Ca3 Ge1 Mg6 Si3 Sn1 [P4mm] was studied in DFT-r2SCAN, where its heat of formation equals -0.43 eV atom⁻¹. Ba1 O7 Pb1 V2 [P2<sub>1</sub>/c] was studied in r2SCAN+rVV10, where its heat of formation equals -2.66 eV atom⁻¹. In the lab, Mg2 Ni1 (P6222) shows a formation enthalpy of -39.57 kJ/mol, or -0.1367 eV/atom (calorimetry). Mg2 Ni1 [Cmcm] was studied in DFT-r2SCAN, where its heat of formation equals -0.02 eV atom⁻¹. Bi2 Ni1 O6 [Pbcn] was studied in DFT-r2SCAN, where its heat of formation equals -0.96 eV atom⁻¹. Within DFT-r2SCAN, Al1 Ge1 Mo1 [P3<sub>2</sub>12] is found to have a heat of formation of -0.27 eV atom⁻¹. In6 Mo1 O12 [R3] was studied in DFT-r2SCAN, where its heat of formation equals -1.81 eV atom⁻¹. Within DFT-HSE06, Th2GeO6 [Ccce] is found to have a heat of formation of -3.24 eV atom⁻¹. La2 Mo2 Nb1 O12 Tl1 [P-1] was studied in DFT-r2SCAN, where its heat of formation equals -2.77 eV atom⁻¹. Within DFT-r2SCAN, strontium gallate [P2<sub>1</sub>] is found to have a heat of formation of -2.45 eV atom⁻¹. Ni1 Se4 Y5 [I4/m] was studied in DFT-r2SCAN, where its heat of formation equals -1.71 eV atom⁻¹. Within rev-vdW-DF2, zirconium molybdate [C2/m] is found to have a heat of formation of -2.47 eV atom⁻¹. Within DFT-r2SCAN, Sc2Os3Ge [R-3m] is found to have a heat of formation of -0.38 eV atom⁻¹. Within DFT-r2SCAN, Ag4AsSe4Cl [P21] is found to have a heat of formation of -0.23 eV atom⁻¹. Al1 N5 Ti4 [R-3m] was studied in DFT-r2SCAN, where its heat of formation equals -1.81 eV atom⁻¹. S8 Sb1 Sc3 Zn2 [R-3m] was studied in DFT-HSE06, where its heat of formation equals -1.44 eV atom⁻¹. Cd1 Hg1 Mg2 [Fm-3m] was studied in DFT-r2SCAN, where its heat of formation equals -0.16 eV atom⁻¹. Ge1 Sn2 Te3 [Pnma] was studied in DFT-r2SCAN, where its heat of formation equals -0.17 eV atom⁻¹. SrTa3O6 [Immm] was studied in DFT-r2SCAN, where its heat of formation equals -2.90 eV atom⁻¹. Within HSE06+D3, Sc2C [P-3m1] is found to have a heat of formation of -0.54 eV atom⁻¹. FeNi3B2 [Fmm2] was studied in revTPSS, where its heat of formation equals -0.30 eV atom⁻¹. famatinite InGa<sub>3</sub>As<sub>4</sub> was studied in r2SCAN+rVV10, where its heat of formation equals -0.41 eV atom⁻¹. Li1 S4 Sb4 Se4 [F-43m] was studied in r2SCAN+rVV10, where its heat of formation equals -0.36 eV atom⁻¹. (As2F2)(AsCl3)6 [P-1] was studied in rev-vdW-DF2, where its heat of formation equals -0.85 eV atom⁻¹. Within r2SCAN+U, B1 Co1 Cu2 O5 [P2<sub>1</sub>/c] is found to have a heat of formation of -1.43 eV atom⁻¹. Within DFT-r2SCAN, Mn2 O6 Ti1 [P1] is found to have a heat of formation of -2.42 eV atom⁻¹. Y2Pt2O7 [Imma] was studied in DFT-HSE06, where its heat of formation equals -2.03 eV atom⁻¹. N2 Sc1 Ti1 [C2/m] was studied in DFT-r2SCAN, where its heat of formation equals -2.05 eV atom⁻¹. Sn3Si2O(PO4)6 [R-3] was studied in DFT-r2SCAN, where its heat of formation equals -2.37 eV atom⁻¹. Within DFT-r2SCAN, As2 I2 Mg1 Sb2 Te6 [C222<sub>1</sub>] (no spin) is found to have a heat of formation of -0.28 eV atom⁻¹. Al4 Ba4 Ge3 Si1 [P-6m2] was studied in r2SCAN+rVV10, where its heat of formation equals -0.56 eV atom⁻¹. Within DFT-r2SCAN, ZrSnN2 [R3m] is found to have a heat of formation of -0.76 eV atom⁻¹. As4 Si11 [P-4m2] was studied in DFT-r2SCAN, where its heat of formation equals -0.02 eV atom⁻¹.